molybdenum(IV) selenide (MoSe2) (Pa-3) | DFT (PBEsol) | volume: 19.8 Å³ per atom
Cd6S5Se (R3m), at 1 GPa | HSE06 hybrid DFT | calculated band gap: 1.78 eV
laitakarite (Bi4Se3), +2.4% strain applied along the [0001] axis | GFN1-xTB (tight binding) | volume: 27.6 Å³ per atom; vs expt.: unstrained Bi4Se3 (R-3m): volume 30.08 Å³/atom (diffraction)
NbHf4N4 (I4/m) | WC | density of states within about 0.2 eV of the Fermi level: 0.334 states/eV per atom
Mo2Co (I4/mcm) | DFT (PBEsol) | density of states within about 0.2 eV of the Fermi level: 1.053 states/eV per atom | shear modulus (Hill average): 119.4 GPa | Young's modulus (Hill average): 314.2 GPa | elastic constant C11: 428.8 GPa | elastic constant C12: 228.6 GPa | elastic constant C13: 195.2 GPa
Cd2NF (Fd-3m) | HSE06 hybrid DFT | calculated band gap: 0.00 eV; vs expt.: Cd2NF (alloy, Fm-3m): optical gap 2.48 eV (298 K, UV-vis diffuse reflectance)
AsSF (P2_1) | HSE06+D3(BJ) | calculated smallest direct gap: 3.299 eV | hole mass (harmonic mean over directions): 1.001 m_e
Zn4SSe2Te (C222) | PET-OMat-S (machine-learned potential) | lowest optical phonon at the zone centre (negative if imaginary): 53.81 cm⁻¹
ZnN (F-43m), in the unit cell of CoN | r2SCAN meta-GGA | reflectance at 589 nm: 92.55 % | refractive index at 589 nm: 0.276 | extinction coefficient at 589 nm: 3.631 | refractive index at 193 nm: 1.860 | extinction coefficient at 193 nm: 0.358
W3NbSe6Te2 (P-6m2), -0.8% strain applied along the [1-100] axis | mBEEF | calculated band gap: 0.00 eV
AuCuCs4As2 (C2/m) | DFT (PBEsol) | electron effective mass: 0.38 electron masses
NbHfO4 (C2/m) | PBEsol+DMFT | largest lasting moment of a d shell in the paramagnet: 0.156 μB | largest instantaneous moment of a d shell: 1.438 μB | mass enhancement of the quasiparticles: 1.146
AgMg2O6Br (R3) | DFT (PBEsol) | calculated band gap: 0.00 eV
Sn5Co4Fe (P4/mmm) | DFT-LDA (remark: doubtful: it includes the strain energy of another functional's geometry) | formation energy: 0.20 eV per atom
La3CaTe4 (Cmmm) | r2SCAN meta-GGA | volume: 33.8 Å³ per atom
Pt2TiSSe5 (Cm) | DFT-LDA | calculated band gap: 0.19 eV